Task: estimate the optB86b-vdW result for chalcopyrite ZnSnAs2 (I-42d, no. 122).
Answer: isotropic modulus of rigidity 30.9 GPa, orientation-averaged Young's modulus 78.5 GPa, ν_iso 0.271, elastic tensor component C11 83.4 GPa, elastic tensor component C12 44.0 GPa and elastic tensor component C13 43.5 GPa
Experimentally, ZnSnAs2 (I-42d) has a Young's modulus of 97.7 GPa.

Q: What does vdW-DF-cx give for barite-type BaCrO4?
A: The isotropic modulus of rigidity is 12.6 GPa, the orientation-averaged Young's modulus is 35.2 GPa, the ν_iso is 0.391, the elastic tensor component C11 is 91.3 GPa, the elastic tensor component C12 is 47.7 GPa and the elastic tensor component C13 is 37.1 GPa.

Task: estimate the r²SCAN0 result for LaB6 (lanthanum boride) (Pm-3m, no. 221).
Answer: isotropic modulus of rigidity 138 GPa, orientation-averaged Young's modulus 332 GPa, ν_iso 0.203, elastic tensor component C11 506 GPa, elastic tensor component C12 26.6 GPa and elastic tensor component C13 26.6 GPa
When it is measured, the Young's modulus is 400 GPa, the Poisson's ratio is 0.2, the C11 is 474 GPa (single crystal, 200 K, ultrasonic) and the C12 is 18 GPa (single crystal, 200 K, ultrasonic).

Q: What does rVV10 give for Be (P63/mmc, no. 194)?
A: The isotropic modulus of rigidity is 161 GPa, the orientation-averaged Young's modulus is 339 GPa, the ν_iso is 0.0525, the elastic tensor component C11 is 320 GPa, the elastic tensor component C12 is 29.5 GPa and the elastic tensor component C13 is 10.3 GPa.
In experiments on it, the shear modulus is 143 GPa (hcp), the Young's modulus is 310 GPa (fibre), the Poisson's ratio is 0.05 (hexagonal), the C11 is 292.3 GPa (hcp, single crystal), the C12 is 27.6 GPa (hexagonal, single crystal, 75 K) and the C13 is 14 GPa (hcp, single crystal).

Task: estimate the vdW-DF2 result for Zr2InC MAX phase (P63/mmc).
Answer: isotropic modulus of rigidity 71.1 GPa, orientation-averaged Young's modulus 173 GPa, ν_iso 0.220, elastic tensor component C11 218 GPa, elastic tensor component C12 54.8 GPa and elastic tensor component C13 49.7 GPa

Task: estimate the optB86b-vdW result for Bi2Ga4O9 (bismuth gallium oxide) (Pbam, no. 55).
Answer: isotropic modulus of rigidity 51.3 GPa, orientation-averaged Young's modulus 130 GPa, ν_iso 0.268, elastic tensor component C11 123 GPa, elastic tensor component C12 70.2 GPa and elastic tensor component C13 55.6 GPa

Q: What does AM05 give for corundum-type Ti2O3 (R-3c, no. 167)?
A: The isotropic modulus of rigidity is 90.3 GPa, the orientation-averaged Young's modulus is 239 GPa, the ν_iso is 0.325, the elastic tensor component C11 is 349 GPa, the elastic tensor component C12 is 174 GPa and the elastic tensor component C13 is 168 GPa.
As measured, it has a shear modulus of 93.92 GPa (α-Al2O3 type, 300 K, Hill average of single-crystal constants, ultrasonic pulse) and a Poisson's ratio of 0.302 (α-Al2O3 type, 296 K, Hill average of single-crystal constants, ultrasonic pulse).

Q: What does r2SCAN give for L12 ZrRh3 (Pm-3m)?
A: The isotropic modulus of rigidity is 121 GPa, the orientation-averaged Young's modulus is 308 GPa, the ν_iso is 0.277, the elastic tensor component C11 is 345 GPa, the elastic tensor component C12 is 173 GPa and the elastic tensor component C13 is 173 GPa.

Q: What does r²SCANh give for monazite CePO4?
A: The isotropic modulus of rigidity is 56.6 GPa, the orientation-averaged Young's modulus is 147 GPa, the ν_iso is 0.298, the elastic tensor component C11 is 261 GPa, the elastic tensor component C12 is 75.4 GPa and the elastic tensor component C13 is 74.2 GPa.
When it is measured, the shear modulus is 58 GPa (polycrystal) and the Young's modulus is 150 GPa (polycrystal).

Q: What does HSEsol give for InP (indium phosphide)?
A: The isotropic modulus of rigidity is 36.6 GPa, the orientation-averaged Young's modulus is 94.3 GPa, the ν_iso is 0.288, the elastic tensor component C11 is 106 GPa, the elastic tensor component C12 is 58.2 GPa and the elastic tensor component C13 is 58.2 GPa.
In experiments on InP (F-43m), the shear modulus is 33 GPa, the Young's modulus is 92 GPa (zincblende, single crystal, 300 K, any direction within (111) plane, derived from measured elastic constants, ultrasound velocity), the Poisson's ratio is 0.369 (zincblende, 300 K, stress and strain within {111} plane; derived from measured elastic constants, ultrasonic wave velocity), the C11 is 102.2 GPa (single crystal, 298 K) and the C12 is 56.1 GPa (zincblende, 300 K).

Q: What does PBE0 give for BaSO4 (Pnma, no. 62)?
A: The isotropic modulus of rigidity is 16.2 GPa, the orientation-averaged Young's modulus is 44.1 GPa, the ν_iso is 0.363, the elastic tensor component C11 is 89.0 GPa, the elastic tensor component C12 is 44.6 GPa and the elastic tensor component C13 is 35.0 GPa.
As measured, BaSO4 (Pnma) has a shear modulus of 22.8 GPa (barite, isotropic polycrystal average), a Young's modulus of 57.8 GPa (barite, polycrystal, natural massive barite) and a Poisson's ratio of 0.33 (barite, isotropic polycrystalline average).

Task: estimate the r2SCAN result for A15 Mo3Si (Pm-3n, no. 223).
Answer: isotropic modulus of rigidity 140 GPa, orientation-averaged Young's modulus 357 GPa, ν_iso 0.276, elastic tensor component C11 498 GPa, elastic tensor component C12 149 GPa and elastic tensor component C13 149 GPa
When it is measured, the Young's modulus is 294.2 GPa (293 K) and the C11 is 505 GPa (single crystal, nanoindentation).

Q: What does vdW-DF2 give for WB4 (tungsten boride) (P63/mmc, no. 194)?
A: The isotropic modulus of rigidity is 172 GPa, the orientation-averaged Young's modulus is 426 GPa, the ν_iso is 0.235, the elastic tensor component C11 is 506 GPa, the elastic tensor component C12 is 102 GPa and the elastic tensor component C13 is 92.4 GPa.

Q: What does r²SCANh give for orthorhombic perovskite NdScO3?
A: The isotropic modulus of rigidity is 90.8 GPa, the orientation-averaged Young's modulus is 233 GPa, the ν_iso is 0.282, the elastic tensor component C11 is 295 GPa, the elastic tensor component C12 is 118 GPa and the elastic tensor component C13 is 133 GPa.

Q: What does r2SCAN give for cubic SnTe?
A: The isotropic modulus of rigidity is 30.4 GPa, the orientation-averaged Young's modulus is 74.0 GPa, the ν_iso is 0.218, the elastic tensor component C11 is 126 GPa, the elastic tensor component C33 is 126 GPa and the elastic tensor component C44 is 18.2 GPa.
Experimentally, it has a shear modulus of 20.8 GPa (isotropic average of measured elastic constants), a Young's modulus of 51.2 GPa (ultrasonic pulse echo), a Poisson's ratio of 0.3 (ultrasonic pulse echo), a C11 of 109.3 GPa (cubic, 293 K) and a C44 of 11.72 GPa (298 K).

Q: What does optB86b-vdW give for α-MoSi2?
A: The isotropic modulus of rigidity is 181 GPa, the orientation-averaged Young's modulus is 421 GPa, the ν_iso is 0.161, the elastic tensor component C11 is 397 GPa, the elastic tensor component C12 is 113 GPa and the elastic tensor component C13 is 88.5 GPa.
In experiments on it, the shear modulus is 166.5 GPa (tetragonal, sample density 6.041 g/cm3, about 97% dense), the Young's modulus is 440 GPa (at room temperature), the Poisson's ratio is 0.17 (ceramic), the C11 is 417 GPa, the C12 is 104.2 GPa and the C13 is 83.8 GPa.